Computed values

According to PBEsol, ZrNbCN (P4/mmm) (-1% uniaxial strain along [001]) has a unit-cell parameter a of 3.209 Å, a lattice constant c of 4.432 Å, a density of 7.644 g/cc, a mean NN distance of 2.216 Å, a d_min(Nb–first shell) of 2.216 Å and a first-shell Nb bond distance (max.) of 2.269 Å.

At the PET-OMAD-S (machine-learned potential) level, Si₃GeSn₂ (Imm2, no. 44) ((001) biaxial strain, ε = +0.5%) shows an E(ε) − E(0) of 0.359 meV atom⁻¹ and an avg. in-plane stress (+ = tension) of 0.459 GPa.

In experiments on unstrained BP (F-43m), the volume is 11.77 Å³/atom (diffraction). According to GFN1-xTB (tight binding), zinc-blende boron phosphide (F4̄3m, no. 216) (-2% [110] uniaxial strain) has an atomic volume of 11.8 Å³ per atom.

According to HSE06@PBE, a sheet of Sn4S3Se has a calculated energy band gap of 1.17 eV.

According to PBEsol, AlGa₂P₃ (P3m1, no. 156) (-1.2% [11̄00] uniaxial strain) has a unit-cell parameter a of 3.827 Å, a lattice constant c of 9.464 Å, a density of 3.560 g/cc, a mean NN distance of 2.350 Å, a d_min(Ga–first shell) of 2.348 Å and a first-shell Ga bond distance (max.) of 2.362 Å.

According to PBE, ZrHfGeO₆ (P3m1, no. 156) has an atomic volume of 10.5 Å³ per atom.

At the BLYP level, dinickel germanide (Ni₂Ge) (P6₃/mmc, no. 194) ((0001) biaxial strain, ε = -1%) shows a DOS near E_F (about ±0.2 eV) of 0.667 states/eV per atom, an E(ε) − E(0) of 2.405 meV atom⁻¹ and an avg. in-plane stress (+ = tension) of -2.893 GPa.

According to PBEsol, HfZrS4 (Cmmm) (at 4 GPa) has a unit-cell parameter a of 8.441 Å, a length of lattice vector b of 8.446 Å, a lattice constant c of 3.619 Å, a density of 5.122 g/cc, a mean NN distance of 2.478 Å and an average distance from the S site to its 3 nearest neighbors of 2.495 Å.

According to PET-OMAD-S (machine-learned potential), Li2SnWO6 (P4/m) has a frequency of the lowest Γ-point optical mode (negative values denote imaginary frequencies) of -198.7 cm⁻¹.

According to PBE, PdPtSi₂ (Cc, no. 9) has a DOS near E_F (about ±0.4 eV) of 0.255 states/eV per atom and an energy per atom referenced to the P21/m atomic arrangement of 3.131 meV atom⁻¹.

According to PET-OMat-S (machine-learned potential), FeCoNi (P3m1) (+1.5% biaxial strain in the (0001) plane) has an E(ε) − E(0) of 5.526 meV atom⁻¹ and an avg. in-plane stress (+ = tension) of 5.095 GPa.

According to r2SCAN, tin carbide (SnC) (P6₃mc, no. 186) has an atomic volume of 16.1 Å³ per atom.

Measurements on unstrained Pd (Fm-3m) find a band gap of 0 eV (a metal, no gap). According to AM05, face-centered cubic palladium ((001)-plane biaxial strain: -3%, cell clamped out of plane) has a calculated energy band gap of 0.00 eV.

In experiments on PdF2 (P42/mnm), the density is 5.8 g/cm³ (tetragonal) and a = 4.931, c = 3.367 Å (rutile). At the PBEsol level, rutile-type palladium(II) fluoride (P4₂/mnm, no. 136) shows a density of 5.913 g/cc, a mean NN distance of 2.098 Å, a unit-cell parameter a of 4.842 Å, a lattice constant c of 3.460 Å and an average distance from the Pd site to its 6 nearest neighbors of 2.152 Å.

At the PBE+D3(BJ) level, Bi₂Zn₃S₂Cl₈ (C2/m, no. 12) ((001) biaxial strain, ε = -1.5%) shows a first-shell Bi bond distance (max.) of 3.064 Å and an ε_zz (z normal to the (001) plane) of 1.362 %.

According to GFN1-xTB (tight binding), AlIn₄P₃As₂ (R3m, no. 160) ((0001) biaxial strain, ε = -2.4%) has an E(ε) − E(0) of 10.60 meV atom⁻¹ and an avg. in-plane stress (+ = tension) of -2.784 GPa.